DFT results

DFT (PBEsol) predicts that Nb6PtAu (space group Pm-3) has a volume per atom of 17 Å³/atom.

HSE06+D3(BJ) predicts that SnTaS₃Te (space group P3m1) has a volume per atom of 21 Å³/atom.

PET-MAD-S 1.6 (machine-learned potential) predicts that Zn₂K₃CsSe₄ (space group Cm) has a volume per atom of 31 Å³/atom.

SCAN+rVV10 predicts that Ca₄Li₂PNSe₂ (space group I4/mmm) has a volume per atom of 22 Å³/atom.

MS-PBEl gives Al₃Ni₂Cu (space group P4/mmm) a volume per atom of 12 Å³/atom.

HSE06 hybrid DFT predicts that VGeAs (space group I4mm) has a volume per atom of 14 Å³/atom.

AM05 gives SnCs₂I₃Br (space group I4mm) a volume per atom of 52 Å³/atom.

HSE06 hybrid DFT gives AlTi₃C (space group Pm3̄m) (+1.5% uniaxial strain along [110]) a volume per atom of 14 Å³/atom.

r2SCAN meta-GGA gives In₂NP (space group R3m) a volume per atom of 20 Å³/atom.

PET-OMAD-S (machine-learned potential) gives ZnMgCs₂STe₂ (space group Cm) a volume per atom of 34 Å³/atom.

non-SCC DFTB (tight binding) gives stishovite (SiO2) (space group P42/mnm) (-1% uniaxial strain along [100]) a volume per atom of 7 Å³/atom. In the lab, unstrained SiO2 (P42/mnm) shows a volume of 7.75 Å³/atom (diffraction).

SevenNet-l3i5 (machine-learned potential) gives Zn₃CuMgO₅ (space group Imm2) a volume per atom of 12 Å³/atom.

r2SCAN meta-GGA gives NaBiF6 (space group P312) a volume per atom of 15 Å³/atom. Experimentally, NaBiF6 (R-3) has a volume of 16.36 Å³/atom (diffraction).

r2SCAN meta-GGA gives 3C-silicon carbide (space group F4̄3m) a volume per atom of 10 Å³/atom. Experiment gives it a volume of 10.35 Å³/atom (diffraction).

DFT (PBEsol) gives VTiGe (space group I4/mmm) a volume per atom of 15 Å³/atom.

DFT-LDA predicts that Sn₂Sc₆C (space group Fm3̄m) has a volume per atom of 19 Å³/atom.

DFT (PBEsol) gives Sc₂S₂Te (space group Immm) (+3% biaxial strain in the (100) plane) a volume per atom of 25 Å³/atom.

HSE12s predicts that TaMo2N3 (space group R32) has a volume per atom of 10 Å³/atom.

HSE06 hybrid DFT predicts that zinc sulfide (space group P6₃mc) (+1% uniaxial strain along [1-100]) has a volume per atom of 20 Å³/atom. As measured, unstrained ZnS (16-layer polytype, P63mc) has a volume of 19.78 Å³/atom (diffraction).

r2SCAN meta-GGA gives Ta5WLi4 (space group Cmmm) a volume per atom of 17 Å³/atom.

rigid-ion Morse (force field) predicts that B1 strontium oxide (at 16 GPa) has a volume per atom of 15 Å³/atom. In the lab, SrO (Fm-3m) at ambient pressure shows a volume of 17.01 Å³/atom (diffraction).

PET-OMat-S (machine-learned potential) gives AlGa₃N₃P (space group P3m1) a volume per atom of 14 Å³/atom.

vdW-DF-cx predicts that ZnAuSrBa (space group R3m) has a volume per atom of 35 Å³/atom.

DFT-LDA predicts that Ni₅SiAs (space group P4/mmm) has a volume per atom of 11 Å³/atom.

WC predicts that CsC (space group Immm) has a volume per atom of 33 Å³/atom.

r2SCAN meta-GGA gives Zn₂Ge₂P₃Sb (space group C2) (-1.2% uniaxial strain along [010]) a volume per atom of 22 Å³/atom.

r2SCAN meta-GGA gives K2CaGe2S4 (space group C2/m) a volume per atom of 25 Å³/atom.

MS-PBEl predicts that Ti₂ZrHf₃N₆ (space group P6̄m2) has a volume per atom of 11 Å³/atom.

HSE06 hybrid DFT predicts that Pb₂Ge₇Si₃ (space group P3m1) has a volume per atom of 25 Å³/atom.

r2SCAN meta-GGA gives Ag₂KCs₃P₂ (space group Pm) a volume per atom of 34 Å³/atom.

r²SCAN+D3(BJ) predicts that 1T-VSe2 (space group P-3m1) (+0.8% biaxial strain in the (0001) plane) has a volume per atom of 20 Å³/atom.

DFT (PBEsol) predicts that ZnSiBi2 (space group I-42d) has a volume per atom of 30 Å³/atom.